First-principles data

Formula	Space group	Functional	Volume [Å³ per atom]	expt.
TaS	Fm-3m	r²SCAN	16	-
Y2Fe14Ga3C2	C2/m	r²SCAN	13	-
ScTi<sub>2</sub>VC<sub>4</sub>	Cmmm	r²SCAN	10	-
LiCu<sub>3</sub>Ru<sub>2</sub>O<sub>6</sub>	C2/m	r²SCAN	11	-
Sc<sub>3</sub>S<sub>4</sub>	I4/mmm	r²SCAN	20	-
Y<sub>2</sub>OBr<sub>2</sub>	C2/m	vdW-DF3-opt2	25	-
K2TlGdI6	P21/c	r²SCAN	45	-
La<sub>2</sub>Ni<sub>2</sub>Sn	Immm	r²SCAN	22	-
Bi2Au4O5	Pnna	B3LYP	19	-
Li<sub>2</sub>Mg<sub>6</sub>Cu	P-3m1	r²SCAN	19	-
In<sub>2</sub>Hf<sub>4</sub>N<sub>3</sub>	P-3m1	r²SCAN	15	-
wurtzite MgSe	P6<sub>3</sub>mc	r2SCAN+rVV10	26	-
TmTaO<sub>4</sub>	P2/c	r²SCAN	12	-
MgSb<sub>2</sub>O<sub>6</sub>	P-31m	HSE	12	MgSb2O6 (P42/mnm): volume 10.97 Å³/atom (diffraction)
MnSb<sub>3</sub>C<sub>8</sub>N<sub>8</sub>H<sub>20</sub>F<sub>24</sub>	P1	r2SCAN+rVV10	10	-
LaAu	Cmcm	r2SCAN+rVV10	27	-